As measured, Ni3TeO6 (R3) has a band gap of 2.6 eV (single crystal, optical transmittance).
Q: What does HISS give for Ni3TeO6 [R3] (on the r2SCAN+U structure)?
A: The computed lowest direct bandgap is 4.48 eV.

When Li2WO4 (R-3) is measured, the formation enthalpy is -1603.7 kJ/mol, or -2.3745 eV/atom (hexagonal, 298 K).
Task: estimate the r2SCAN+D3 result for Li2WO4 [R-3].
Answer: E_form -2.42 eV/atom

In experiments on Bi2S3 (Pnma), the volume is 25.36 Å³/atom (diffraction).
Task: estimate the HSE06 result for bismuthinite (Bi2S3).
Answer: average volume per atom 26.1 Å³/atom

In the lab, Fe3P (I-4) shows a = 9.11, c = 4.458 Å (D0_e).
Task: estimate the OFR2 result for Fe3P [I-4].
Answer: unit cell dimension a 9.003 Å and cell length c 4.312 Å

Task: estimate the vdW-DF3-opt2 result for B32 LiIn.
Answer: E_form -0.28 eV/atom

Task: estimate the HSE06+D3 result for ZrCl3 [P63/mcm] (remark: in its own antiferromagnetic order).
Answer: magnetic moment per atom 0.00 μB per atom

Q: What does LAK give for lacunar spinel GaMo4S8 [F-43m]?
A: The Mo spin magnetic moment ms is 0.19 μ_B.

Task: estimate the G0W0@PBE result for tetragonal BaWO4 (based on the r2SCAN crystal structure).
Answer: computed electronic band gap 7.12 eV

In the lab, AgBr (Fm-3m) shows a longitudinal speed of sound of 3.06 km/s (low temperature, LA phonon velocity near zone centre) and a Debye temperature of 140 K (calorimetric, Debye fit near T = 0.3 theta).
Q: What does MS2 give for rock salt AgBr [Fm-3m]?
A: The longitudinal sound velocity is 2.94 km/s, the shear sound velocity is 1.17 km/s and the Debye temperature θD is 135 K.

As measured, KCl (Fm-3m) has a static permittivity of 5.03 (298 K, at 10 kHz).
Q: What does r2SCAN give for rock-salt KCl [Fm-3m]?
A: The εs is 4.7.

When RbOs2O6 (Fd-3m) is measured, the band gap is 0 eV (a metal, no gap).
Task: estimate the HSEsol result for RbOs2O6 beta-pyrochlore.
Answer: computed electronic band gap 0.21 eV

Task: estimate the BLYP result for ScCu2 [I4/mmm].
Answer: unit cell dimension a 3.389 Å and cell length c 8.352 Å

Experimentally, GeS2 (P21/c) has a formation enthalpy of -125 kJ/mol (at 298 K, by fluorine bomb calorimetry).
Task: estimate the rVV10 result for β-GeS2 [P21/c].
Answer: E_form -0.31 eV/atom

Experimentally, Tl2Cd2(SO4)3 (P213) has a volume of 14.89 Å³/atom (295 K, diffraction).
Task: estimate the LAK result for Tl2Cd2(SO4)3 [P213].
Answer: average volume per atom 15.1 Å³/atom

Experiment gives NiGa (Pm-3m) a = 2.879 Å (β, CsCl type).
Q: What does r2SCAN0 give for B2 NiGa?
A: The unit cell dimension a is 2.858 Å.

Experimentally, Pd (Fm-3m) has a volume of 14.75 Å³/atom (diffraction).
Q: What does PBE+D3 give for fcc Pd?
A: The average volume per atom is 14.7 Å³/atom.